Simulation summary

zinc-blende beryllium telluride, [110] axis strained uniaxially by -1.2% by HSE -> crystal density 5.123 g/cm3, mean nearest-neighbor separation 2.427 Å, shortest center-to-vertex distance in the Be coordination polyhedron 2.427 Å, longest Be bond length in the first coordination shell 2.437 Å, avg. transverse strain ε_T 0.236 % [experiment: unstrained BeTe (zincblende, F-43m): density = 5.09 g/cm³ (calculated (X-ray) density)]
BiMnAsO₅ in P1̄ by r²SCAN -> magnetic moment per atom 0.00 Bohr magnetons per atom
TiNbMo₆ intermetallic in P4/mmm, sheared by +4.5% between the [110] and [001] axes by rMS-RPBEl -> calculated bandgap 0.00 eV
Ga₂CuIr₂CrTi₂ in P4̄m2 by GGA-PBEsol -> heat of formation -0.55 eV atom⁻¹
TiZr₂Se₃Te₃ in P3m1, under 4.5 GPa by r²SCAN+D3(BJ) -> volume change -10.28 %
rubidium titanium selenide RbTiSe₂ in C2/c by GGA-PBEsol -> mean atomic volume 31.4 Å³/atom
vanadium chromium ruthenium nitride V₂CrRuN₄ in P3m1, [11̄00] axis strained uniaxially by -3.6% by GGA-PBEsol -> mean atomic volume 8.4 Å³/atom
CaCu₂GeTe₄ in I4̄2m by r²SCAN-L (remark: doubtful: it includes the strain energy of another functional's geometry) -> heat of formation -0.44 eV atom⁻¹
TaMnNi₅Rh intermetallic in Pmmm, [010] axis strained uniaxially by -0.8% by r²SCAN -> electronic density of states near the Fermi level (within about 0.2 eV) 0.653 states/eV per atom, spin polarisation in the vicinity of the Fermi level -37.71 %, largest local spin magnetic moment μ_spin 3.810 μ_B, E(ε) − E(0) 0.687 meV atom⁻¹, applied uniaxial stress (σ > 0 for tension) -2.351 GPa
L12 GaFe₃, +1.5% uniaxial deformation along [111], cell otherwise fixed by HSE -> electronic density of states near the Fermi level (within about 0.2 eV) 0.400 states/eV per atom, spin polarisation in the vicinity of the Fermi level -38.87 %, largest local spin magnetic moment μ_spin 2.856 μ_B [experiment: unstrained GaFe3 (Fm-3m): ordered moment = 1.7 μB (for Fe)]
Ni₃Co₃Ge₂Si₄ in Pm, sheared by +1.12% between the [100] and [010] axes by BEEF-vdW -> electronic density of states near the Fermi level (within about 0.4 eV) 0.525 states/eV per atom
TiFe₂In intermetallic in P4/mmm by rVV10 -> magnetic moment per atom 0.30 Bohr magnetons per atom
Th4N2Sb2SO in C222 by HSE -> mean atomic volume 22.7 Å³/atom
Ga₄In₃BSb₈ in P3m1, [112̄0] axis strained uniaxially by +1.2% by PET-MAD-S 1.6 (machine-learned potential) -> mean atomic volume 29.9 Å³/atom
C4H5N3O2 in P1, +3% uniaxial strain along [100] by r²SCAN+rVV10 -> orientationally averaged effective hole mass (harmonic average) 1.348 mₑ
AgCNS in C2/c, +1.5% uniaxial strain along [100] by r²SCAN -> mean atomic volume 17.9 Å³/atom [experiment: unstrained AgCNS (C2/c): volume = 18.00 Å³/atom (293 K, diffraction)]
MnRuPtGa intermetallic in R3m by GGA-PBEsol -> mean atomic volume 13.7 Å³/atom
Fe₂Pd₉Bi intermetallic in I4/mmm, I4/mmm atomic arrangement with 56% mixed pairs by r²SCAN -> magnetic moment per atom 0.76 Bohr magnetons per atom
rubidium iron gallium fluoride RbFeGaF₆ in P312 by r²SCAN -> largest local spin magnetic moment μ_spin 3.605 μ_B
TiHfCSi in R3m by r²SCAN -> heat of formation -0.77 eV atom⁻¹
manganese vanadium selenide MnVSe₃ in P2₁/m by r²SCAN -> magnetic moment per atom 0.00 Bohr magnetons per atom
gadolinium cobalt germanide GdCo₂Ge₂ in I4/mmm by HSE (remark: doubtful: it includes the strain energy of another functional's geometry) -> heat of formation -0.43 eV atom⁻¹
sodium lanthanum ruthenium oxide NaLaRu₂O₆ in P4/mmm by SCAN -> electronic density of states near the Fermi level (within about 0.2 eV) 0.180 states/eV per atom, spin polarisation in the vicinity of the Fermi level -91.95 %, largest local spin magnetic moment μ_spin 1.371 μ_B
V₅In₄ intermetallic in I4/mmm by r²SCAN -> heat of formation 0.18 eV atom⁻¹